First-principles data

With PBEsol, we obtain for Ni3O8 (R-3) (remark: not the ground state) a mean atomic volume of 9 Å^3/atom.

Calculations on the rubidium potassium platinum carbide RbKPtC<sub>2</sub> (P3m1) with rev-vdW-DF2 yield a mean atomic volume of 25 Å^3/atom.

Calculations on intermetallic Hf<sub>2</sub>Ru<sub>3</sub>Sn (P-3m1) with PBEsol yield a mean atomic volume of 16 Å^3/atom.

Calculations on the barium silver zinc arsenide BaAgZnAs<sub>2</sub> (I-4m2) with SevenNet-l3i5 (machine-learned potential) yield a mean atomic volume of 24 Å^3/atom.

Calculations on the tin silicide SnSi<sub>3</sub> (Cm) with r2SCAN yield a mean atomic volume of 23 Å^3/atom.

Calculations on the zirconium tin sulfide ZrSn<sub>2</sub>S<sub>6</sub> (C2/m) with HSE06+D3(BJ) yield a mean atomic volume of 22 Å^3/atom.

With PBEsol, we obtain for SrHfO<sub>3</sub> (strontium hafnate) (Cmcm) a mean atomic volume of 14 Å^3/atom.

Calculations on Ta3TiC2 (Pm) with r2SCAN yield a mean atomic volume of 14 Å^3/atom.

Calculations on intermetallic NbMo (Fd-3m) with r2SCAN yield a mean atomic volume of 17 Å^3/atom.

With HSE06, we obtain for intermetallic CaRh<sub>3</sub>Sn<sub>2</sub> (P6mm) a mean atomic volume of 20 Å^3/atom.

Calculations on Na<sub>3</sub>H<sub>2</sub>F (Immm) with r2SCAN yield a mean atomic volume of 13 Å^3/atom.

As measured, AgPb2Br5 (C2/c) has a volume of 29.22 Å³/atom (diffraction). Calculations on the silver lead bromide AgPb<sub>2</sub>Br<sub>5</sub> (C2/c) with PBEsol yield a mean atomic volume of 28 Å^3/atom.

Experimentally, MgTiO3 (R-3) has a volume of 10.26 Å³/atom (diffraction). With SCAN, we obtain for LiNbO3-type MgTiO3 (R3c) a mean atomic volume of 10 Å^3/atom.

With MACE-MPA-0 (machine-learned potential), we obtain for intermetallic HfCo<sub>2</sub>Ga (Fm-3m) (uniaxially strained by -1% along [111]) a mean atomic volume of 13 Å^3/atom.

Calculations on Ge<sub>2</sub>O (P-3m1) with HISS yield a mean atomic volume of 15 Å^3/atom.

With rev-vdW-DF2, we obtain for HfSeS (P-3m1) (2/2 SL) a mean atomic volume of 23 Å^3/atom.

Calculations on intermetallic InYScAl (F-43m) with OFR2 yield a mean atomic volume of 22 Å^3/atom.

With r2SCAN, we obtain for intermetallic Zr<sub>3</sub>MoPt<sub>2</sub> (P4/mmm) a mean atomic volume of 19 Å^3/atom.

With PET-MAD-S 1.6+D3(BJ) (machine-learned potential), we obtain for CdZn3Hg2S5Se (Cm) (+3.6% biaxial strain in the (001) plane) a mean atomic volume of 24 Å^3/atom.

In experiments on Cu (Fm-3m), the volume is 11.81 Å³/atom (diffraction). With HSE06, we obtain for hcp copper a mean atomic volume of 12 Å^3/atom.

Calculations on the scandium aluminum nitride ScAlN<sub>2</sub> (P2/m) with PBEsol yield a mean atomic volume of 10 Å^3/atom.

Calculations on Ga3Al3B2Sb8 (R3m) with PBEsol yield a mean atomic volume of 26 Å^3/atom.

In the lab, unstrained SiO2 (P41212) shows a volume of 14.40 Å³/atom (338 K, diffraction). With non-SCC DFTB (tight binding), we obtain for α-cristobalite silica (P4<sub>1</sub>2<sub>1</sub>2) (uniaxially strained by +3% along [001]) a mean atomic volume of 14 Å^3/atom.

In the lab, unstrained NiPtF6 (R-3) shows a volume of 12.00 Å³/atom (diffraction). With r2SCAN, we obtain for the nickel platinum fluoride NiPtF<sub>6</sub> (R-3) ((10-10) in-plane biaxial strain of +0.75%) a mean atomic volume of 12 Å^3/atom.